{"compound": "Sr₂P₇I", "space_group": "P2₁3", "method": "DFT (r2SCAN)", "V/N [Å3/atom]": 25.3}
{"compound": "AcO", "space_group": "P3m1", "method": "r2SCAN+rVV10", "V/N [Å3/atom]": 22.7}
{"compound": "Ca₃Ge₂", "space_group": "P4/mbm", "method": "DFT (r2SCAN)", "V/N [Å3/atom]": 26.8}
{"compound": "FeCo₂Si₃", "space_group": "P2₁2₁2₁", "method": "DFT (r2SCAN)", "V/N [Å3/atom]": 10.7}
{"compound": "Cs₁₀Si₄Te₃", "space_group": "R3m", "method": "r2SCAN+rVV10", "V/N [Å3/atom]": 46.1}
{"compound": "Ti₁₇TaIr₁₈", "space_group": "P4/mmm", "method": "DFT (r2SCAN)", "V/N [Å3/atom]": 14.9}
{"compound": "ordered Ge₀.₆₂₅Si₀.₃₇₅", "space_group": "P-43m", "method": "r2SCANh", "V/N [Å3/atom]": 21.6}
{"compound": "HfGeO₄ (hafnium germanate)", "space_group": "P1", "method": "DFT (r2SCAN)", "V/N [Å3/atom]": 10.4, "expt.": "HfGeO4 (I41/a): volume = 10.34 Å³/atom (diffraction)"}
{"compound": "Cd₂(PO₄)F", "space_group": "Pnnm", "method": "hybrid DFT (HSE06)", "V/N [Å3/atom]": 15.1}
{"compound": "HoErB₈", "space_group": "Cmmm", "method": "r2SCAN+rVV10", "V/N [Å3/atom]": 9.9}
{"compound": "BaNi5Ga3", "space_group": "Pmm2", "method": "DFT (r2SCAN)", "V/N [Å3/atom]": 16.0}
{"compound": "Sc₂Ta₂W₃Re₂", "space_group": "I4/mmm", "method": "r2SCAN+rVV10", "V/N [Å3/atom]": 17.4}